DFT-LDA gives orthorhombic ordered InP0.25As0.5Sb0.25 (space group No. 65) (remark: doubtful: it includes the strain energy of another functional's geometry) a ΔEf of -0.03 eV atom⁻¹.
DFT (PBE) gives L10 NiFe (space group P4/mmm) (remark: doubtful: it includes the strain energy of another functional's geometry) a ΔEf of -0.05 eV atom⁻¹.
r²SCAN+rVV10 gives monoclinic NiPdPt6Si8 (space group No. 8) (remark: doubtful: it includes the strain energy of another functional's geometry) a ΔEf of -0.65 eV atom⁻¹.
In the lab, Na2O (Fm-3m) shows a formation enthalpy of -414.22 kJ/mol (298.15 K). MACE-MPA-0 (machine-learned potential) gives antifluorite sodium monoxide a ΔEf of -1.30 eV atom⁻¹.
Experiment gives SbSeI (Pnma) a formation enthalpy of -77.31 kJ/mol (powder, 298 K, electromotive force). PBE+D3(BJ) gives orthorhombic antimony selenide iodide (SbSeI) (space group No. 62) a ΔEf of -0.48 eV atom⁻¹.
In the lab, TiSi2 (Fddd) shows a formation enthalpy of -0.59 eV per atom (give or take 0.029, by high-temperature calorimetry). AM05 gives C54 TiSi2 (space group Fddd) (remark: doubtful: it includes the strain energy of another functional's geometry) a ΔEf of -0.72 eV atom⁻¹.
Experiment gives CdO (Fm-3m) a formation enthalpy of -258.2 kJ/mol (monteponite). rSCAN gives CdO (space group Fm-3m) (remark: doubtful: it includes the strain energy of another functional's geometry) a ΔEf of -1.26 eV atom⁻¹.
When CdSiO3 (phase not stated) is measured, the formation enthalpy is -1189 kJ/mol (298 K). SevenNet-l3i5+D3(BJ) (machine-learned potential) gives monoclinic cadmium metasilicate (CdSiO3) (space group No. 12) a ΔEf of -2.06 eV atom⁻¹.